First-principles data

## BaInTaO5 (barium indium tantalum oxide) (space group C2/c, #15)
MACE-MPA-0+D3(BJ) (machine-learned potential) results
heat of formation: -2.71 eV/atom

## ZrTeHI, Se_Te in a sheet, on 1 of 9 sublattice sites
GAM results
remark: doubtful
EA: 2.84 eV

## elpasolite Rb2NaAlF6 (space group Fm-3m), V substituting for Al, 1 in 4
hybrid DFT (HSE06) results
remark: doubtful: it includes the strain energy of another functional's geometry
substitutional energy: 1.40 eV

## BaTaNO2 (space group Imma, #74)
DFT (r2SCAN) results
energy at which optical absorption first reaches 10 per micrometre: 2.246 eV
spectral reflectance at 589 nm: 23.89 %
refractive index at 589 nm: 2.850
extinction coefficient at 589 nm: 0.394
refractive index at 193 nm: 2.024
extinction coefficient at 193 nm: 1.034

## Mn16SiGe (space group C2/m)
r2SCAN+rVV10 results
volume: 10.6 A^3/atom

## ZrIrP (zirconium iridium phosphide) (space group P-62m, #189), (10-10) surface, 22.1-Å-thick slab
rev-vdW-DF2 results
remark: doubtful: it includes the strain energy of another functional's geometry
specific surface energy: 2.38 J/m2

## Er-Ru-Au-Sn compound ErRuAuSn (space group I-4m2, #119)
DFT (PBEsol) results
remark: doubtful: the cell and its end members may not have kept one structure
enthalpy of mixing ΔH_mix from the Fm-3m end members ErAu2Sn and ErRu2Sn: 179.1 meV atom⁻¹

## ordered Mg0.5Zn0.5Se (100) surface (space group Pmn21, #31), 10.2-Å-thick slab
r2SCAN+D3(BJ) results
IP: 6.22 eV

## PdCuAl2 (space group Fm-3m), (110) surface, 8.5 Å film
hybrid DFT (HSE06) results
remark: doubtful: it includes the strain energy of another functional's geometry
specific surface energy: 1.23 J/m2

## Mg-Ti-Ni compound MgTi5Ni6 (space group C2/m, #12), Ta_Ti (site 2 of 3), on 1 of 10 sublattice sites
rVV10 results
remark: doubtful: it includes the strain energy of another functional's geometry
substitutional energy: 0.67 eV

## RbKAuAs (rubidium potassium gold arsenide) (space group Ama2, #40), Cd_Au, on 1 of 8 sublattice sites
MACE-MPA-0 (machine-learned potential) results
remark: doubtful: it relaxed to a cell whose proportions differ from the given one's by over 8%
substitutional energy: 0.68 eV

## Ba2CN2I2 (space group C2/m), (010) surface, 7.1 Å film
DFT (PBEsol) results
EA: 1.74 eV

## Sc-Mn-Al compound ScMn4Al8 (space group C2/m, #12), Zn_Al (12-fold site), on 1 of 16 sublattice sites
hybrid DFT (HSE06) results
substitutional energy: 0.81 eV

## MgTl2SiTe4 (space group I-42m), (100) surface, 12.5 Å film
DFT (PBEsol) results
EA: 4.52 eV

## In2GaPAs2 (space group P1), neutral Ga-on-In antisite (site 2 of 3), 36-atom cell, from the pure elements
DFT (PBEsol) results
defect formation enthalpy ΔH_f: -0.16 eV

## La-Sc-Ni compound La3ScNi8 (space group Cm, #8), neutral V_La (next to 4 La and 12 Ni), simulation box of 36 atoms
DFT (PBEsol) results
DOS within ~0.4 eV of E_F: 0.707 states/eV per atom

## TaPd2Au6 (space group C2/m)
DFT (r2SCAN) results
heat of formation: -0.13 eV/atom

## Sc6PAs5 (010) surface (space group C2/m, #12), 17.1-Å-thick slab
DFT (r2SCAN) results
⟨d_NN⟩: 2.676 Å
z_max − z_min of the slab's atomic positions: 15.71 Å
minimum distance between any two atoms: 2.551 Å

## Zr-Ti-Ir-In compound Zr2TiIr2In3 (space group Amm2, #38), (010) surface, 19.3-Å-thick slab
DFT (LDA) results
WF: 3.70 eV

## Ir-Rh-Ni-Al compound IrRhNi2Al4 (space group R-3m, #166)
DFT (PBEsol) results
volume: 12.6 A^3/atom

## MgZn2Se2Te (space group Cm), (010) surface, 4.2 Å film
DFT (PBEsol) results
specific surface energy: 0.33 J/m2

## Mg2GeO4 (space group Pbam, #55)
DFT (PBEsol) results
remark: without LO-TO splitting
highest-frequency Γ mode without LO–TO splitting: 692 cm⁻¹
expt.: Mg2GeO4 (Fd-3m): highest zone-centre phonon 777 cm⁻¹ (powder, Raman)

## scheelite-type BaWO4 (space group I41/a), Ir substituting for W, 1 in 4
DFT (r2SCAN) results
substitutional energy: 8.57 eV

## Ti-Co-Cu compound Ti6CoCu (space group I4/mmm, #139), (100) surface, 6.3-Å-thick slab
DFT (PBEsol) results
specific surface energy: 2.03 J/m2

## Ba-Sr-Ag compound Ba2SrAg6 (space group P6/mmm, #191), Pb_Ag, 8.33% Pb doping
DFT (r2SCAN) results
DOS within ~0.4 eV of E_F: 0.461 states/eV per atom

## AuInCr4S8 (gold indium chromium sulfide) (space group F-43m, #216)
AM05 results
maximum local spin moment: 3.064 μ_B

## SnHg3Se4 (tin mercury selenide) (space group Pmn21, #31), (010) surface, 15.0-Å-thick slab
SCAN+rVV10 results
remark: doubtful: it includes the strain energy of another functional's geometry
specific surface energy: 0.16 J/m2

## Sc-Hf-Ga compound Sc2HfGa (space group P4/mmm, #123), (110) surface, 4.5-Å-thick slab
hybrid DFT (HSE06) results
DOS within ~0.2 eV of E_F: 0.642 states/eV per atom

## Li8Be4Sn3Ge (lithium beryllium tin germanide) (space group P-43m, #215)
hybrid DFT (HSE06) results
heat of formation: -0.21 eV/atom

## HfTa2MoC3 (space group R3m), (11-20) surface, 4.7 Å film
r2SCAN+SOC results
DOS within ~0.2 eV of E_F: 0.484 states/eV per atom

## AgInSe2O8 (space group C2/m, #12), neutral Se_i, 36-atom host supercell, chemical potentials taken from the elemental phases
SevenNet-l3i5 (machine-learned potential) results
defect formation enthalpy ΔH_f: 0.43 eV

## Co2AlSi2 (cobalt aluminum silicide) (space group P-3m1, #164), Pt_Co, on 1 of 12 sublattice sites
DFT (PBEsol) results
DOS within ~0.4 eV of E_F: 0.290 states/eV per atom